Simulation summary

Compound & Symmetry & System & lab value & Functional & Remark & Result \\
\hline
La2Mn2O3Se2 & I4/mmm, tetragonal & - & ordered moment 4.147 μB (for Mn, 6 K, neutron powder diffraction) & DFT (PBEsol) & - & largest local spin magnetic moment μ_spin 3.775 Bohr magnetons \\
SrCoS2O8 & C2/m, monoclinic & - & - & hybrid DFT (HSE06) & - & largest local spin magnetic moment μ_spin 2.717 Bohr magnetons \\
VGa2F4 & I4/mmm, tetragonal & - & - & hybrid DFT (HSE06) & - & largest local spin magnetic moment μ_spin 1.920 Bohr magnetons \\
CaMnBr4Cl2 & C2, monoclinic & - & - & DFT (LDA) & - & largest local spin magnetic moment μ_spin 2.814 Bohr magnetons \\
CuBi2VO6 & C2/m, monoclinic & at the lattice parameters of CuBi2MnO6 & - & HISS & - & largest local spin magnetic moment μ_spin 0.834 Bohr magnetons \\
Sr2Fe2OSe2F2 & I4/mmm & - & - & hybrid DFT (HSE06) & - & largest local spin magnetic moment μ_spin 3.506 Bohr magnetons \\
BaLaMnO4 & I4mm, tetragonal & - & - & hybrid DFT (HSE06) & - & largest local spin magnetic moment μ_spin 3.403 Bohr magnetons \\
Sc2MnNbO7 & Cm, monoclinic & - & - & DFT (r2SCAN) & - & largest local spin magnetic moment μ_spin 3.252 Bohr magnetons \\
HfVSi2O7 & C2, monoclinic & - & - & PBEsol+SOC & - & largest local spin magnetic moment μ_spin 2.578 Bohr magnetons; max. abs. orbital moment on a single atom 0.049 Bohr magnetons \\
gadolinium sesquioxide & R-3c, rhombohedral & - & - & PBEsol+U & - & largest local spin magnetic moment μ_spin 6.849 Bohr magnetons \\
CrAsSiO & P4/nmm, tetragonal & - & - & DFT (PBEsol) & doubtful: the result may have an error that comes from the set-up or the analysis & largest local spin magnetic moment μ_spin 2.800 Bohr magnetons \\
Ba3NiO4 & R-3c & +2.4% uniaxial strain along [11-20] & - & TASK & - & largest local spin magnetic moment μ_spin 1.434 Bohr magnetons \\
CrAlS3 & Cmc21 & - & - & DFT (LDA) & - & largest local spin magnetic moment μ_spin 3.125 Bohr magnetons \\
manganese(II) carbodiimide & R-3m, rhombohedral & - & - & hybrid DFT (HSE06) & - & largest local spin magnetic moment μ_spin 4.450 Bohr magnetons \\
MgVO2 & C2/m, monoclinic & uniaxial strain ∥ [100]: +2% & - & AM05+SOC & - & largest local spin magnetic moment μ_spin 2.277 Bohr magnetons; max. abs. orbital moment on a single atom 0.033 Bohr magnetons \\
LiY2RuO6 & P21/c, monoclinic & - & - & DFT (PBEsol) & not the ground state & largest local spin magnetic moment μ_spin 1.893 Bohr magnetons \\
half-Heusler ErPdBi & - & - & - & DFT (r2SCAN) & - & largest local spin magnetic moment μ_spin 2.879 Bohr magnetons \\
ZrMn2O6 & P-31m & at 2.5 GPa & - & r2SCAN0 & not the ground state & largest local spin magnetic moment μ_spin 2.925 Bohr magnetons \\
Rb2MoOBr5 & I4mm, tetragonal & at the lattice parameters of Cs2MoOBr5 & - & DFT (r2SCAN) & - & largest local spin magnetic moment μ_spin 0.477 Bohr magnetons \\
CrAlF6 & R-3, rhombohedral & - & - & DFT (LDA) & - & largest local spin magnetic moment μ_spin 2.636 Bohr magnetons \\
LiLa2RuO6 & P21/c, monoclinic & - & ordered moment 2.2 μB (for Ru, give or take 0.2, by neutron diffraction) & hybrid DFT (HSE06) & not the ground state; doubtful: differences from other cells or methods may come from unequal k-meshes, smearings or other settings & largest local spin magnetic moment μ_spin 1.816 Bohr magnetons \\
MnZnS2 & P-4m2, tetragonal & at the lattice parameters of MnZnSe2 & - & B1WC & - & largest local spin magnetic moment μ_spin 4.274 Bohr magnetons \\
NiO & R-3m & -2.25% uniaxial strain along [11-20] & unstrained NiO (rhombohedral, R-3m): ordered moment 2 μB (for Ni, neutron diffraction) & r2SCAN+SOC & - & largest local spin magnetic moment μ_spin 1.542 Bohr magnetons; max. abs. orbital moment on a single atom 0.078 Bohr magnetons \\
VTe2 & P-6m2 & +2% biaxial strain in the (0001) plane & - & LDA (VWN) & - & largest local spin magnetic moment μ_spin 0.899 Bohr magnetons \\
Cd2Mn5Te7 & R3m, rhombohedral & at the lattice parameters of Cd2Zn5Te7 & - & DFT (r2SCAN) & - & largest local spin magnetic moment μ_spin 4.577 Bohr magnetons \\
Mo2TiS3Se3 & R3, rhombohedral & at the lattice parameters of Zr2TiS3Se3 & - & MS-B86bl & - & largest local spin magnetic moment μ_spin 1.744 Bohr magnetons \\
neodymium oxide fluoride & P4/nmm, tetragonal & - & - & DFT (PBEsol) & - & largest local spin magnetic moment μ_spin 2.868 Bohr magnetons \\
ordered MnHgSe0.5Te1.5 & P3m1, trigonal & - & - & MVS & not the ground state & largest local spin magnetic moment μ_spin 4.483 Bohr magnetons \\
VInAsF6 & P3 & on the lattice of VInSbF6 & - & hybrid DFT (HSE06) & doubtful: it relaxed to a cell whose proportions differ from the given one's by over 8% & largest local spin magnetic moment μ_spin 2.383 Bohr magnetons \\
MgCrF6 & R-3, rhombohedral & - & - & hybrid DFT (HSE06) & - & largest local spin magnetic moment μ_spin 1.730 Bohr magnetons \\
double perovskite Ba2HoSbO6 & - & -1.5% isotropic strain within the (001) plane & - & DFT (PBEsol) & not the ground state & largest local spin magnetic moment μ_spin 3.854 Bohr magnetons; average of the two in-plane principal stresses (tension taken as positive) -5.538 GPa \\
cubic spinel MgV2O4 & - & uniaxial strain ∥ [001]: +0.8% & MgV2O4 (Fd-3m): ordered moment 0.47 μB (for V, the component along c, at a low temperature, by neutron diffraction, on a single crystal) & hybrid DFT (HSE06) & not the ground state & largest local spin magnetic moment μ_spin 1.864 Bohr magnetons \\